Calculated properties

Crystal, Space group, Case, Theory, Remark, Result, lab value
Ca2Ag3Ga3, Pm, +3% biaxial strain in the (010) plane, DFT-LDA, -, electronic DOS in a window of about ±0.2 eV centered on the Fermi energy 0.503 states/eV per atom, -
PdNiGeSi, Pmc21, -, DFT-LDA, -, electronic DOS in a window of about ±0.2 eV centered on the Fermi energy 0.246 states/eV per atom, -
hafnium copper zinc silicide Hf₂CuZnSi₄, P-4m2, -, DFT (PBE), doubtful: it includes the strain energy of another functional's geometry, E_f -0.4 eV per atom, -
BaCo2SbAsO8, R3, -, DFT (PBE), -, crystal density 5.099 g cm⁻³; average nearest-neighbor distance ⟨d_NN⟩ 1.946 Å; unit-cell parameter a 5.099 Å; mean Sb-site bond distance (CN = 4) 1.929 Å, -
Mn2As, P-62m, -, SevenNet-0 (machine-learned potential), -, E_f -0.2 eV per atom, -
zirconium molybdenum nitride ZrMoN₂, P-6m2, -, DFT (PBE), -, electronic DOS in a window of about ±0.2 eV centered on the Fermi energy 0.431 states/eV per atom; mean Fermi velocity ⟨v_F⟩ 4.473 10⁵ m/s, -
Hg₂SSe, P-4m2, cell parameters taken from Cd₂SSe, CHGNet 0.3.0 (machine-learned potential), -, Hill-averaged shear modulus G_H 7.04 GPa; E_Hill 20.23 GPa; second-order elastic constant C11 56.12 GPa; second-order elastic constant C12 48.67 GPa; second-order elastic constant C13 51.47 GPa; second-order elastic constant C33 62.19 GPa, -
MgZnSnGeO₆, R3, -, DFT (PBEsol), -, electron band mass 0.25 m0, -
potassium scandium niobium oxide KScNb₂O₆, P4/mmm, -, MACE-MPA-0 (machine-learned potential), -, second-order elastic constant C11 327.9 GPa; second-order elastic constant C12 106.6 GPa; second-order elastic constant C13 94.67 GPa; second-order elastic constant C33 376.0 GPa; second-order elastic constant C44 -163.1 GPa, -
Ca₃AsBi, Pm-3m, -, LDA+SOC, -, atomic volume 31 Å³ per atom, -
indium gallium arsenide In₂GaAs₃, Imm2, -, PET-OMat-S (machine-learned potential), -, Debye characteristic temperature from elastic data 251.3 K, -
Zn2SSe, P-4m2, -1.5% biaxial strain in the (110) plane, DFT (PBE), -, atomic volume 22 Å³ per atom, -
potassium titanium tantalum oxide KTi₂TaO₆, P4mm, 15 GPa, PET-OMat-S (machine-learned potential), not the ground state, atomic volume 12 Å³ per atom, -
Cu2CdSnTe4, I-42m, at 1 GPa, DFT (PBEsol), -, atomic volume 29 Å³ per atom, -
lutetium gallium aluminum sulfide LuGa₂AlS₆, R3, -, HSE06@PBE, -, calculated electronic band gap 2.1 eV, -
silver gallium aluminum sulfide Ag₂GaAlS₄, I-4, under biaxial strain of +2.4% in the (001) plane, DFT (PBEsol), -, strain perpendicular to the (001) plane -3.588 %, -
chromium titanium vanadium carbide CrTi₂VC₄, C2/m, under biaxial strain of +0.8% in the (100) plane, GFN1-xTB (tight binding), -, strain energy E_s 2.082 meV atom⁻¹; average in-plane stress (tensile positive) 3.209 GPa, -
hafnium titanium sulfide Hf₃TiS₈, P2/m, -, PBE+D3(BJ), -, harmonic average of the effective mass of holes over crystal directions 0.581 m0, -
Ag₃Cu₃Sn₂ intermetallic, P-6m2, [1-100] axis strained uniaxially by +1.2%, r2SCAN meta-GGA, -, mean transverse strain ε_trans -0.378 %, -
t-ZrO₂, -, under biaxial strain of +1.5% in the (001) plane, DFT (PBE), without LO-TO splitting, maximum zone-center phonon frequency (no LO-TO splitting) 606 1/cm, "unstrained ZrO2 (tetragonal, P42/nmc): highest zone-centre phonon = 648 cm⁻¹ (powder, Raman spectroscopy)"
LiOH, P4/nmm, -, PBEsol+D3(BJ)-ATM, -, atomic volume 8 Å³ per atom, volume = 9.08 Å³/atom (diffraction)
rock-salt SnSb, Fm-3m, [001] axis strained uniaxially by +0.5%, SCAN, -, electronic DOS in a window of about ±0.2 eV centered on the Fermi energy 0.441 states/eV per atom; mean Fermi velocity ⟨v_F⟩ 14.09 10⁵ m/s; strain energy E_s 0.302 meV atom⁻¹; longitudinal stress in uniaxial tension (+) or compression (−) 0.684 GPa, -
GeSiO4, C2, C2 order with 38% unlike pairs, PBEsol+D3(BJ), doubtful: it includes the strain energy of another functional's geometry, total energy with respect to the C2 configuration with 75% unlike-atom pairs -7.518 meV atom⁻¹, -
In2Ga2AlAs5, R3m, -0.5% uniaxial strain along [11-20], DFT (PBEsol), -, calculated electronic band gap 0.0 eV, -
tin lead sulfide SnPb₂S₃, Immm, -, PET-MAD-S 1.6 (machine-learned potential), -, atomic volume 26 Å³ per atom, -
scandium gallium oxide ScGa₃O₆, P-3m1, -, DFT (PBE), without LO-TO splitting, maximum zone-center phonon frequency (no LO-TO splitting) 638 1/cm, -
MnFePdNi5, Amm2, -, DFT (PBE), -, largest Ni–ligand distance in the first coordination shell 2.664 Å, -
Fe3NiN, Pm-3m, -, revTPSS, -, electronic DOS in a window of about ±0.2 eV centered on the Fermi energy 0.841 states/eV per atom; spin polarization near E_F -64.60 %; highest spin magnetic moment among all atomic sites 2.423 μB, -
PdNiAg₂ intermetallic, Pmmm, under biaxial strain of -0.8% in the (010) plane, SevenNet-l3i5 (machine-learned potential), -, atomic volume 16 Å³ per atom, -
cobalt sulfide Co₃S₄, Fd-3m, [001] axis strained uniaxially by -0.8%, PET-MAD-S 1.6 (machine-learned potential), -, atomic volume 14 Å³ per atom, unstrained Co3S4 (Fd-3m): volume = 14.84 Å³/atom (diffraction)
PtAl7, Pmmm, -, EAM (force field), -, Hill-averaged shear modulus G_H 36.39 GPa; E_Hill 95.50 GPa, -
cesium potassium tin chloride CsKSn₂Cl₆, P4/mmm, -, PBEsol+D3(BJ), -, calculated lowest direct bandgap 0.518 eV, -